Simulation summary

With optB88-vdW, we obtain for Pb2WMoO8 (I-4) (+1.5% biaxial strain in the (100) plane) a computed Eg (direct) of 3.033 eV.
Calculations on LaYO3 (P3m1) (-1.2% biaxial strain in the (0001) plane) with rev-vdW-DF2 yield a computed Eg (direct) of 4.422 eV.
Calculations on ZrPtP2Cl2 (Pm) with r2SCAN+rVV10 yield a computed Eg (direct) of 0.294 eV.
With PBE, we obtain for trigonal Se a computed Eg (direct) of 1.046 eV. When it is measured, the smallest direct gap is 1.95 eV (at an unstated temperature).
With HSE06@PBE, we obtain for orthorhombic CaCl2 (Pnnm) (+2.4% biaxial strain in the (010) plane) a computed Eg (direct) of 6.814 eV. Measurements on unstrained CaCl2 (Pnnm) find a band gap of 10.5 eV (single crystal, XPS and quantum yield).
Calculations on LuGaO3 (P63/mmc) (+0.5% biaxial strain in the (0001) plane) with LDA yield a computed Eg (direct) of 2.737 eV.
Calculations on Cd3SSe2 (Cm) (-1% uniaxial strain along [001]) with vdW-DF-C09 yield a computed Eg (direct) of 0.725 eV.
Calculations on ZnS (P63/mmc) with HSE06@PBE yield a computed Eg (direct) of 2.812 eV. Measurements on ZnS (sphalerite, F-43m) find a band gap of 3.6 eV (at Γ).
With PBE0@PBE, we obtain for Sn3GeO8 (C2/m) (-1.6% uniaxial strain along [010]) a computed Eg (direct) of 3.553 eV.
With PBEsol, we obtain for ordered Hf0.25Ti0.75O2 (Cmmm) (+1.5% biaxial strain in the (100) plane) a computed Eg (direct) of 2.052 eV.
With GW (G0W0@PBEsol), we obtain for ScGaS3 (P3m1) a computed Eg (direct) of 2.413 eV.
Calculations on ordered Mg0.5Zn0.5O (P-6m2) (-0.75% biaxial strain in the (10-10) plane) with HSE06 yield a computed Eg (direct) of 3.788 eV. In the lab, Mg0.5Zn0.5O (alloy, P63mc) shows a band gap of 4.5 eV (film).